Compound; Space group; System; Functional; Remark; Result; experiment
MgBe3S2Te2; Amm2; -; r²SCAN; -; volume 20 Å³/atom; -
tetragonal CO5Zr6; P4/mmm; -; GGA-PBEsol; -; "lowest optical phonon at the zone centre (negative if imaginary) 56.23 cm⁻¹; resistivity from phonons at 300 K (in the basal plane) 26.04 μΩ cm; resistivity from phonons at 300 K (along c) 745.3 μΩ cm; electron-phonon coupling constant λ 0.747; electrons' mean free path at 300 K 3.945 nm"; -
rhombohedral ordered In0.6Al0.4P0.4Sb0.6; R3m; +3% biaxial strain in the (0001) plane, other dimensions held; r²SCAN; -; lowest optical phonon at the zone centre (negative if imaginary) 32.75 cm⁻¹; -
orthorhombic ordered InTe0.5S0.5; Pmn21; -; r²SCAN; doubtful: it relaxed to a cell whose proportions differ from the given one's by over 8%; "longitudinal speed of sound in a polycrystal 2.780 km/s; transverse speed of sound in a polycrystal 1.675 km/s; elastic Debye temperature 177.4 K"; -
tetragonal ordered In0.5Al0.5P; I-42d; +1.5% biaxial strain in the (001) plane; rVV10; -; lowest optical phonon at the zone centre (negative if imaginary) 81.97 cm⁻¹; -
monoclinic PtSeTe; P21/m; -; r2SCAN+rVV10; -; density of states within about 0.4 eV of the Fermi level 0.308 states/eV per atom; -
In4N2PAs; Pm; +2.25% shear strain between [010] and [001]; HSE06; without LO-TO splitting; top optical phonon 508 cm-1; -
cubic BaF2; Fm-3m; +0.8% biaxial strain in the (110) plane; optB88-vdW; -; volume 20 Å³/atom; unstrained BaF2 (Fm-3m): volume = 19.86 Å³/atom (diffraction)